- iron oxide (FeO) (space group P-1): r2SCAN+U cell volume per atom 10.7 A^3/atom; vs experimental value: FeO (R-3m): volume = 10.07 Å³/atom (8 K, diffraction)
- HgMgSiTe4 (space group I-4): r²SCAN theoretical density 5.50 g/cc, energy relative to competing phases 23 meV atom⁻¹, cohesive energy 2.66 eV per atom
- intermetallic Hf4Mo3Al5 (space group P-6m2): r²SCAN theoretical density 9.05 g/cc, energy relative to competing phases -17 meV atom⁻¹, cohesive energy 5.44 eV per atom, density of states at the Fermi level 0.47 per eV per atom
- cubic NiSe2, non-spin-polarized: r²SCAN heat of formation -0.25 eV per atom; vs experimental value: NiSe2 (Pa-3): formation enthalpy = -108.78 kJ/mol
- sodium lutetium sulfide (NaLuS2) (space group R-3m): GGA-PBE compression modulus 48 GPa
- BMo2P (space group Amm2): r²SCAN G 158 GPa, Young modulus 395 GPa
- Mg2AsN3 (space group Cmc21): HSE cell volume per atom 12.0 A^3/atom
- barium strontium tungsten oxide (Ba2SrWO6) (space group C2/m): r2SCAN+rVV10 magnetization M 0.00 μB per atom
- silver zirconium fluoride (Ag7ZrF15) (space group Cm): r²SCAN ε_∞ (r2SCAN) 5.57
- intermetallic Fe3RuRh2 (space group P-3m1): r²SCAN largest local moment 3.46 μB, μ_0M_s 1.98 T, unsigned degree of spin polarisation at E_F 30 %, energy change from FM to the most stable non-FM ordering 38 meV per magnetic atom
- Cs2TlSbF6 (space group Fm-3m): r²SCAN magnetization M 0.00 μB per atom
- intermetallic Y2Bi (space group I4/mmm), element: F: r²SCAN avg. E_bind of interstitial F 5.27 eV per atom, volumetric swelling on fluorine uptake 16.8 %, number of F atoms inserted per formula unit 1, energy above the convex hull of competing phases when fully loaded with fluorine 198 meV atom⁻¹, mean fluorine binding energy in the F-filled host 5.27 eV
- intermetallic ScRh2Zn5 (space group R-3m): r²SCAN calculated VBM–CBM gap 0.00 eV
- GaZrTe (space group P-3m1): r2SCAN+rVV10 energy relative to competing phases 49 meV atom⁻¹
- lithium indium oxide (Li5InO4) (space group Fmmm): r²SCAN cell volume per atom 10.2 A^3/atom
- lithium manganese selenide (Li2MnSe2) (space group Pmn2_1): r2SCAN+rVV10 largest local moment 4.24 μB, μ_0M_s 0.00 T, energy change from FM to the most stable non-FM ordering -84 meV per magnetic atom